Computed values

Sn3Se3S2Te (Cm, no. 8) by HSE06+D3(BJ) -> theoretical band gap 1.09 eV
Ba2VO3H (Immm, no. 71), at 12 GPa by HSE06 -> theoretical band gap 2.84 eV
Cs2KYBr6 (Fm-3m), +3.6% biaxial strain in the (001) plane, other dimensions held by HSE06 -> theoretical band gap 5.28 eV
Sn3PbO8 (Pm), -1% biaxial strain in the (001) plane by PBEsol -> theoretical band gap 0.60 eV
L10 FePt (P4/mmm), at 8 GPa by HSE03 -> theoretical band gap 0.00 eV
VCo3 (Pm-3m), +2.4% biaxial strain in the (001) plane, other dimensions held by LDA -> theoretical band gap 0.00 eV
magnesium germanium arsenide (I-42d, no. 122) by TASK -> theoretical band gap 1.93 eV
Sb4S3 (R-3m, no. 166), +2% biaxial strain in the (0001) plane by rev-vdW-DF2 -> theoretical band gap 0.00 eV
magnesium zinc oxide Mg7ZnO8 (R-3m, no. 166) by LMBJ -> theoretical band gap 5.61 eV
K2BaMnV2O8 (P-3m1, no. 164), -1% biaxial strain in the (11-20) plane by HSE06 -> theoretical band gap 3.74 eV
Al2SSe2 (I41md, no. 109), -3.6% uniaxial strain along [110], other dimensions held by PBEsol -> theoretical band gap 2.32 eV
Mg2Cd5Se2Te5 (R3m, no. 160) by B1WC -> theoretical band gap 1.32 eV
intermetallic AuCo2InSn4 (P-3m1, no. 164) by PBEsol -> theoretical band gap 0.00 eV
Zr4N2SbS (P-6m2, no. 187) by HISS -> theoretical band gap 0.00 eV
intermetallic Hf4MnCu (P4/mmm, no. 123), +1% uniaxial strain along [100], other dimensions held by PBEsol -> theoretical band gap 0.00 eV
intermetallic CuNbMo14 (Cmmm, no. 65), at 2 GPa by r2SCAN -> theoretical band gap 0.00 eV
Ba3ZrTi2O9 (Pmm2), +1% biaxial strain in the (010) plane by HSE06 -> theoretical band gap 3.60 eV
magnesium tin oxide Mg6SnO8 (Fm-3m, no. 225), -0.75% biaxial strain in the (001) plane by optB88-vdW -> theoretical band gap 4.04 eV
titanium tantalum oxide TiTaO4 (C2/m, no. 12) by HSE06 -> theoretical band gap 0.73 eV
yttrium monocarbide (F-43m, no. 216) by r2SCAN+SOC -> theoretical band gap 0.00 eV
CaIrO3-type magnesium metasilicate, at 4.5 GPa by HSE06 -> theoretical band gap 7.36 eV; vs observed: MgSiO3 (enstatite, Pbca) at ambient pressure: band gap = 8.8 eV (300 K, normal-incidence specular reflectance)
thortveitite-type indium disilicate, +1.6% uniaxial strain along [001] by PBEsol -> theoretical band gap 2.84 eV
calcium hafnium nitride CaHfN2 (I41/amd, no. 141) by r2SCAN -> theoretical band gap 0.53 eV
yttrium niobate (I41/amd, no. 141) by HSE06 -> theoretical band gap 5.68 eV; vs observed: YNbO4 (monoclinic fergusonite, C2/c): band gap = 4.56 eV (powder, 300 K, diffuse reflectance)
KTmS2 (R-3m) by PBEsol -> theoretical band gap 0.00 eV
Co3Ni2 (R-3m) by LDA -> theoretical band gap 0.00 eV
Fe2Pb (P-3m1) by TASK -> theoretical band gap 0.00 eV
intermetallic MoRh2Pt (Pmm2, no. 25), +1.5% uniaxial strain along [010] by TPSS -> theoretical band gap 0.00 eV
C9H5N (P-1, no. 2), at 1 GPa by RS-DDH -> theoretical band gap 4.95 eV
intermetallic AgZn5 (Cmmm, no. 65) by rev-vdW-DF2 -> theoretical band gap 0.00 eV
silver aluminium sulfide (Amm2, no. 38) by HSEsol -> theoretical band gap 0.73 eV; vs observed: AgAlS2 (I-42d): band gap = 3.13 eV (single crystal, room-temperature gap)
cobalt platinum germanide CoPt7Ge4 (Pm, no. 6) by r2SCAN -> theoretical band gap 0.00 eV